DFT results

## Ba [Im-3m], uniaxially strained by +1.2% along [111]
GGA-PBEsol results
resistivity from phonons at 300 K (in the basal plane): 30.71 μΩ cm
resistivity from phonons at 300 K (along c): 30.13 μΩ cm
electron-phonon coupling constant λ: 0.268
electrons' mean free path at 300 K: 9.569 nm
measured: unstrained Ba (Im-3m): resistivity = 33.2 μΩ cm (polycrystal, 293 K, handbook value); unstrained Ba (bcc, Im-3m): resistivity = 36 μΩ cm (273 K)

## cubic BAs [F-43m]
AM05 results
remark: without LO-TO splitting
highest zone-center phonon frequency: 694 cm⁻¹
measured: highest zone-centre phonon = 698 cm⁻¹ (zinc blende, single crystal, 294 K, Raman spectroscopy)